First-principles data

crystal	symmetry	experiment	theory	cell volume per atom [Å³/atom]
Sm4RhSn4	C2/m	-	r2SCAN meta-GGA	27
Pb7Hf3O20	Cmmm	-	r2SCAN+rVV10	13
magnesium dichromate	R3̄m	-	r2SCAN meta-GGA	18
CuBeP	P4/nmm	-	r2SCAN meta-GGA	12
BiGeTaO₆	P312	-	r2SCAN meta-GGA	13
Ti4C3Se	R-3m	-	r2SCAN meta-GGA	12
La2Ni2S	R-3m	-	r2SCAN meta-GGA	22
zinc silicate-I	-	volume 12.52 Å³/atom (diffraction)	r2SCANh	12
Y₃OsO₇	Cmcm	-	r2SCAN meta-GGA	13
Ta4Rh9Pt7	Pm	-	r2SCAN meta-GGA	15
Nb₇Pb₂C₆	P3̄m1	-	r2SCAN meta-GGA	14
TlCa₅Co₂(SeO₃)₈	C2	-	r2SCAN+U	16
Au2SiTe3	Cc	-	HSE06 hybrid DFT	29
barium peroxide	P4₂/mnm	BaO2 (I4/mmm): volume 16.52 Å³/atom (diffraction)	r2SCAN meta-GGA	18
Sc₇SnN₇	P4/mmm	-	DFT (PBEsol)	12
CsY2AsS2	P-3m1	-	r2SCAN meta-GGA	28